compound; space group; system; lab value; method; remark; result
CoAlSi; P21/m; at 6 GPa; -; DFT-HSE06; -; lowest optical phonon at the zone centre (negative if imaginary) 189.2 cm⁻¹
SnGdC; P4/nmm; -; -; optB86b-vdW+U; -; magnetic moment 2.32 μB/atom
SnCdSeTe; P3m1; -; -; DFT-r2SCAN; doubtful: it includes the strain energy of another functional's geometry; formation energy -0.34 eV/atom
Al8P5Sb3; Pm; +0.75% biaxial strain in the (010) plane; -; DFT-r2SCAN; -; "energy relative to the unstrained cell 1.276 meV/atom; mean in-plane stress, positive in tension 1.153 GPa"
SiO2; P21/c; +1.5% biaxial strain in the (100) plane; unstrained SiO2 (amorphous, fused quartz glass): density 2.2 g/cm³ (293 K); DFT-r2SCAN; -; "lattice constant b 5.074 Å; lattice constant c 10.18 Å; density 2.212 g/cm³; mean distance to the nearest neighbour 1.612 Å; shortest distance from O to its first shell of neighbours 1.611 Å; longest distance from O to its first shell of neighbours 1.614 Å"
TiGeSi2O8; Immm; +1.6% biaxial strain in the (001) plane, other dimensions held; -; DFT-PBEsol; -; "energy relative to the unstrained cell 10.60 meV/atom; mean in-plane stress, positive in tension 11.52 GPa"
AlAg2Co3; C2/m; -; -; PBEsol+SOC; -; "density of states within about 0.2 eV of the Fermi level 0.864 states/eV per atom; largest spin moment on one atom 1.698 μB; largest orbital moment on one atom, in size 0.089 μB"
RhLaGe; P-6m2; on the lattice of LaNiGe; -; DFT-HSE06; -; calculated band gap 0.00 eV
ZnCd2SeTe2; Cmc2_1; -; -; DFT-r2SCAN; -; electron effective mass 0.10 m_e
ScAlN2; R3m; -; -; DFT (LDA); -; electron effective mass 1.26 m_e
B1 aluminium nitride; -; -; AlN (F-43m): highest zone-centre phonon 646 cm⁻¹ (film, infrared spectroscopic ellipsometry); r2SCAN+D3(BJ)-ATM; without LO-TO splitting; highest zone-center phonon 476 cm-1
Nb2Ru; P-3m1; -; -; DFT-HSE06; -; volume 16.1 Å³/atom
MgCdZn2S4; R3m; -; -; SevenNet-l3i5 (machine-learned potential); -; bulk modulus 61 GPa
Cu5In; C2/m; +3% biaxial strain in the (001) plane; -; mTASK; -; density of states within about 0.2 eV of the Fermi level 0.281 states/eV per atom
CdPbTe2; Pmc2_1; -; -; optB88-vdW; doubtful: it includes the strain energy of another functional's geometry; formation energy -0.28 eV/atom
Ag2SiSTe2; Cmc2_1; -; -; PET-OMat-S (machine-learned potential); -; "shear modulus (Hill average) 11.75 GPa; Young's modulus (Hill average) 32.14 GPa; Poisson's ratio (Hill average) 0.368; longitudinal speed of sound in a polycrystal 3.243 km/s; transverse speed of sound in a polycrystal 1.483 km/s; elastic Debye temperature 164.8 K"